Simulation summary

La2PtO2 (I4/mmm)
functional: HSE06 hybrid DFT
calculated least direct gap: 1.37 eV
density: 8.30 g/cm³

triclinic BiHg2BeF7 (P1, no. 1)
functional: HSE06, on the structure from r2SCAN, of the electrons alone, at long wavelengths
refractive index in HSE06: 1.754
birefringence in HSE06: 0.262

orthorhombic SrZn4Al (Cmmm, no. 65), wavelength: 532, thickness: 10
functional: PBEsol, for the best-conducting or the mean polarisation
energy of the lowest plasmon for the best-conducting or the mean polarisation: 11.75 eV

tetragonal LuOBr (lutetium oxybromide) (P4/nmm, no. 129)
functional: r2SCAN+rVV10
volume: 19.4 Å³ per atom
measured: volume 19.73 Å³/atom (293 K, diffraction)

orthorhombic SrAg2 (Imma, no. 74)
functional: DFT (PBEsol)
phonon-limited resistivity at 300 K along the best direction: 7.57 μΩ cm
ratio of the highest to the lowest resistivity by direction: 1.57
phonon-limited resistivity at 77 K by Ziman's formula: 1.97 μΩ cm
rise of the phonon-limited resistivity with temperature at 300 K: 0.34 % per K
Drude lifetime of the electrons at 300 K: 25.4 fs
plasma energy in PBEsol: 4.53 eV

rhombohedral Ra3Ho4O9 (R32, no. 155)
functional: r2SCAN meta-GGA
density: 8.93 g/cm³
energy above competing phases: 6 meV/atom

rhombohedral AgCrS2 (silver chromium disulfide) (R3m, no. 160)
functional: r2SCAN+rVV10
density: 5.15 g/cm³
energy above competing phases: -30 meV/atom
cohesive energy: 4.00 eV/atom

orthorhombic UFeB2 (Pnma, no. 62)
functional: r2SCAN meta-GGA
volume: 11.2 Å³ per atom

cubic ScPtCu4 (F-43m, no. 216)
functional: PBEsol with the coupling to phonons
Sommerfeld coefficient γ: 17.04 mJ/(mol K²)

ScPt2Ga (P63/mmc)
functional: r2SCAN meta-GGA
volume: 17.1 Å³ per atom

NdZnSbO (P4/nmm)
functional: HSE06 hybrid DFT
volume: 20.9 Å³ per atom

Li2Au (I4/mcm)
functional: r2SCAN meta-GGA
share of sunlight that a flat surface absorbs: 24 %
plasmonic quality −ε1/ε2 at 633 nm: 2.16
reflectance at 633 nm: 79 %
transmittance of daylight through a film 10 nm thick: 54 %

orthorhombic Cs2AgAlP2 (Ibam, no. 72)
functional: r2SCAN+rVV10
net moment: 0.00 μB per atom

monoclinic PbO (lead monoxide) (C2/c, no. 15)
functional: r2SCAN+rVV10
energy of formation: -1.25 eV per atom
measured: PbO (phase not stated): formation enthalpy -52.46 kcal/mol (291 K)

orthorhombic YCuS2 (Pnma, no. 62)
functional: r2SCAN meta-GGA
electronic permittivity by r2SCAN: 7.18

CrB-type manganese monoboride
functional: r2SCAN meta-GGA
largest atomic moment: 2.16 μB
magnetisation: 1.46 T
size of the spin polarisation at Fermi level: 8 %
lead of parallel spins over the best other order: 5 meV per magnetic atom
measured: saturation moment per atom 0.77 μB (10 K, vibrating-sample magnetometry)